Calculated properties

* orthorhombic Sc2Pd5Al (space group Pbam), Co_Pd center (next to 2 Al, 7 Pd and 4 Sc), 1/20 substitution: hybrid DFT (HSE06) (remark: doubtful: it includes the strain energy of another functional's geometry) energy of substitution 1.83 eV
* trigonal SrCaAu2Sn2 (space group P-3m1): DFT (PBEsol) bulk modulus K 57 GPa
* monoclinic Y2ZrO5 (space group C2/c), Zr_Y^0 center, 32-atom supercell, referenced to the pure elements: r2SCAN+D3(BJ)-ATM E_form 2.26 eV
* tetragonal Zr2PdGa (space group P4/mmm), (110) facet, 6.4 Å thick: WC density of electronic states g(E) within roughly 0.2 eV on either side of the Fermi level 0.910 states/eV per atom
* hexagonal PtCuZn3Sn2 (space group P63/mmc), Bi_Sn center, 1/12 substitution: hybrid DFT (HSE06) energy of substitution 0.58 eV
* orthorhombic YFe6Ga6 (space group Immm), V_Ga^0 center (site 3 of 3), 26-atom supercell, referenced to the pure elements: DFT (PBEsol) E_form 2.87 eV
* tetragonal Sr2Pt3AuGe4 (space group P-4m2), V_Pt^0 center (5-fold site), 30-atom supercell, referenced to the pure elements: OFR2 (remark: doubtful: it includes the strain energy of another functional's geometry) E_form 2.35 eV
* tetragonal Sr2Pd4Ge3Si (space group P-4m2), Pt_Pd center (site 3 of 3), 1/16 substitution: HSEsol density of electronic states g(E) within roughly 0.4 eV on either side of the Fermi level 0.412 states/eV per atom
* cubic Ti3SnH (space group Pm-3m), V_H^0 center, 35-atom supercell: BEEF-vdW density of electronic states g(E) within roughly 0.4 eV on either side of the Fermi level 1.105 states/eV per atom
* tetragonal Nb2WMo (space group P4/mmm): DFT (PBEsol) wavenumber of the lowest-lying optical phonon at the Brillouin zone centre (negative if imaginary) 129.3 cm-1
* tetragonal SnSi3 (space group P-4m2), Sn_Si^0 center (site 3 of 5), 24-atom supercell: BLYP calculated energy gap between occupied and unoccupied states 0.163 eV
* tetragonal CaTiO3 perovskite: hybrid DFT (HSE06) mean atomic volume 11.1 Å³/atom [observed: volume = 11.76 Å³/atom (298 K, diffraction)]
* orthorhombic Pb6Sn2Se3Te5 (space group Amm2), V_Te^0 center (site 4 of 4), 32-atom supercell: DFT (r2SCAN) average displacement of first-nearest-neighbor atoms away from the defect site -0.183 angstrom, displacement d_max of the most displaced host atom 0.614 angstrom
* hexagonal MoNi2 (space group P6/mmm): BLYP density of electronic states g(E) within roughly 0.2 eV on either side of the Fermi level 0.862 states/eV per atom, Fermi velocity averaged over the Fermi surface 4.132 10⁵ m/s
* orthorhombic Ca2CuZn4Ge3 (space group C222), Si_Ge center (4-fold site), 1/9 substitution: DFT (PBEsol) density of electronic states g(E) within roughly 0.4 eV on either side of the Fermi level 0.260 states/eV per atom
* triclinic SrAu10Al2 (space group P-1), Pt_Au center (next to 2 Al, 7 Au and 1 Sr), 1/20 substitution: DFT (PBEsol) energy of substitution -0.19 eV
* monoclinic Y3Sc7 (space group C2/m), (010) facet, 4.7 Å thick: DFT (LDA) calculated band-gap energy 0.00 eV
* NaO3Cl (space group P213), (001) surface, 9.9 Å film: hybrid DFT (HSE06) electron affinity χ 0.72 eV
* triclinic Ge5Si3C6 (space group P1): GFN1-xTB (tight binding) density of electronic states g(E) within roughly 0.4 eV on either side of the Fermi level 0.069 states/eV per atom
* tetragonal Mg2Rh (space group I4/mmm), (110) facet, 8.9 Å thick: DFT (r2SCAN) (remark: doubtful) density of electronic states g(E) within roughly 0.2 eV on either side of the Fermi level 0.445 states/eV per atom
* FeP4, (110) film, about 9 Å thick, with As for the outermost P: PBEsol+DMFT maximum long-time d-shell magnetic moment in the paramagnetic phase 0.020 μ_B, largest instantaneous d-electron local moment 1.564 μ_B
* monoclinic AgSbSe3 (space group C2/m), Se_Ag^0 center, 30-atom supercell: DFT (r2SCAN) density of electronic states g(E) within roughly 0.4 eV on either side of the Fermi level 0.404 states/eV per atom
* FeCo4Al5 (space group P4/mmm): DFT (PBEsol) heat of formation -0.57 eV per atom
* tetragonal BaMg2Au2 (space group I4/mmm), V_Au^0 center, 25-atom supercell, referenced to the pure elements: DFT (r2SCAN) E_form 1.76 eV